Simulation summary

Within WC, Sr₃In₄Ge₂ (010) (C2/m) (9.2 Å film) is found to have a calculated band-gap energy of 0.00 eV.

Within rev-vdW-DF2, Al(Cu) (site 1 of 2) in kesterite-type Cu₂ZnSnSe₄ (1 in 8) is found to have a calculated maximum gap around the Fermi energy of 0.278 eV and a calculated E_LUMO − E_HOMO of 0.000 eV. Experimentally, undoped Cu2ZnSnSe4 (tetragonal (kesterite or stannite), I-4) has a band gap of 0.95 eV (300 K, spectroscopic ellipsometry).

Within r²SCAN, the (11-20) surface of Ga3AlN4 (R3m) (7.9 Å film) is found to have an E_vac − E_CBM of 3.73 eV.

Neutral V(Y) in LaYGaAl (F-43m) (32-atom cell) was studied in r²SCAN, where its mean radial displacement of the defect's first coordination shell (positive outward) equals 0.020 Å and its greatest distance moved by any host atom equals 0.142 Å.

Within GGA-PBEsol, RbCuO₂ (100) (C2/c) (12.7 Å film) is found to have a surface energy per unit area of 0.45 J/m².

K₂VCl₃F (010) (Immm) (7.3 Å film) was studied in GGA-PBEsol (remark: not the ground state), where its magnetic moment per atom equals 0.43 Bohr magnetons per atom.

Within rev-vdW-DF2, BaMgZn₂Ga₂ (P-3m1) is found to have a N(E) within ~0.2 eV of E_F of 0.414 states/eV per atom.

Within GGA-PBEsol, TiVInC (P63mc) is found to have a cell length a of 3.048 Å, a lattice parameter c of 13.71 Å, a calculated density of 6.793 g/cm^3, an avg. NN distance r_NN of 2.263 Å and a shortest interatomic distance of 2.033 Å.

Within HSE, a neutral O vacancy (site 1 of 3) in LiMnBO3 (P-6) (36-atom cell) (remark: not the ground state) is found to have a mean radial displacement of the defect's first coordination shell (positive outward) of -0.230 Å and a greatest distance moved by any host atom of 0.321 Å.

Within PET-OMat-S (machine-learned potential), Ge(P) (site 3 of 3) in B₅P₃AsSb (R3m) (1 in 12) is found to have a substitutional energy of 1.44 eV.

SrLaIn (11-20) (P6₃/mmc) (11.2 Å film) was studied in r²SCAN, where its avg. NN distance r_NN equals 3.381 Å, its extent of the slab's atomic coordinates along the surface normal equals 8.686 Å and its shortest interatomic distance equals 3.188 Å.

Sr₂ZnAl₃ (Cm) was studied in r²SCAN, where its N(E) within ~0.2 eV of E_F equals 0.379 states/eV per atom.

LaCoIr (Imma) was studied in r²SCAN (remark: doubtful: the cells may be in different spin or electronic states, so their differences needn't come from the stated change), where its enthalpy of mixing ΔH_mix from the Fd-3m end members LaIr₂ and LaCo₂ equals 10.94 meV per atom.

Hf5Te4Se4 (C2/m) was studied in OFR2, where its N(E) within ~0.4 eV of E_F equals 0.433 states/eV per atom.

Pb₃Sn₂Se₂Te₃ (11-20) (R3m) (6.6 Å film) was studied in HSEsol, where its ionization potential (IP) equals 4.80 eV.

Within GGA-PBEsol, CaPtPdGe₂ (I-4m2) is found to have a N(E) within ~0.4 eV of E_F of 0.514 states/eV per atom.

Within HSE, As(Bi) in BaAgBi (P-6m2) (12.5% As) is found to have a N(E) within ~0.4 eV of E_F of 0.069 states/eV per atom.

Y₅Ru₄Ga (110) (P4/mmm) (9.6 Å film) was studied in r²SCAN, where its surface energy per unit area equals 1.57 J/m².

Nb₂W (001) (I4/mmm) (9.7 Å film) was studied in DFT-LDA, where its work function Φ equals 3.44 eV.

Within r²SCAN, a neutral Xe interstitial in Li2Cu2TeO6 (C2/m) (33-atom cell) is found to have a calculated maximum gap around the Fermi energy of 0.996 eV and a calculated E_LUMO − E_HOMO of 0.996 eV.

Ta₅Mo (Cmmm) was studied in r²SCAN+rVV10+SOC, where its average volume per atom equals 17.4 Å3/atom.

Within GGA-PBEsol, SrAuBi (110) (F-43m) (5.0 Å film) is found to have a surface energy per unit area of 0.61 J/m².

Within r²SCAN, Cl substituting for S (site 2 of 2) in Hf5S4Se6 (P-1) (1 in 8) (remark: doubtful: it includes the strain energy of another functional's geometry) is found to have a substitutional energy of 0.06 eV.

Si(Ge) (site 1 of 3) in Pt₂Ni₁₂Ge₇ (P-6) (1 in 14) was studied in r²SCAN, where its substitutional energy equals -0.70 eV.